Simulation summary

| Compound | Space group | Theory | Result | expt. |
|---|---|---|---|---|
| AlN | Pa-3, #205 | HSE06 hybrid DFT | calculated direct band gap 3.56 eV | AlN (F-43m): smallest direct gap = 5.93 eV (film, spectroscopic ellipsometry) |
| Sc2MgS4 | Pbam, #55 | HSE06 hybrid DFT | calculated direct band gap 1.69 eV | Sc2MgS4 (Fd-3m): band gap = 3.0 eV (powder, 300 K, optical) |
| La3MoS6 | Pnnm | r2SCAN+rVV10 | calculated direct band gap 0.61 eV | - |
| Rb4Ti2NH2OF15 | P1 | HSE06 hybrid DFT | calculated direct band gap 5.48 eV | - |
| InNaTe2 | I-42d, #122 | HSE06 hybrid DFT | calculated direct band gap 2.12 eV | - |
| CrCuS2 | R3m, #160 | HSE06 hybrid DFT | calculated direct band gap 2.21 eV | CrCuS2 (R3m): smallest direct gap = 1.21 eV (nanostructure, UV-vis-NIR absorption) |
| Tc3Sn3Sr2Ba4O18 | P4/mmm, #123 | HSE06 hybrid DFT | calculated direct band gap 1.67 eV; calculated density 6.93 g/cm3; energy above the convex hull of competing phases 18 meV/atom | - |
| Mg2ScCr3O12C2 | P1, #1 | HSE06 hybrid DFT | calculated direct band gap 4.49 eV | - |
| AlGa2SbTe6 | P1, #1 | r2SCAN+rVV10 | calculated direct band gap 1.04 eV | - |
| Sn2Pb3Cs8S4 | P1, #1 | HSE06 hybrid DFT | calculated direct band gap 1.42 eV | - |
| β-MoSi2 | P6222 | HSE06 hybrid DFT | calculated direct band gap 1.11 eV | - |
| TiBi2O5 | P4mm, #99 | HSE06 hybrid DFT | calculated direct band gap 3.17 eV | - |
| InLa3O6 | P2_1/c, #14 | HSE06 hybrid DFT | calculated direct band gap 5.79 eV; calculated band gap in the presence of spin-orbit coupling 5.45 eV | - |
| Cr2PdRb2Te2Se2 | Fmm2, #42 | HSE06 hybrid DFT | calculated direct band gap 1.60 eV | - |
| GaNbWO6 | P-1 | r2SCAN meta-GGA | calculated direct band gap 1.08 eV | - |
| In4(C4H10S)F12·H2O | P1, #1 | HSE06 hybrid DFT | calculated direct band gap 3.84 eV; calculated band gap in the presence of spin-orbit coupling 3.84 eV | - |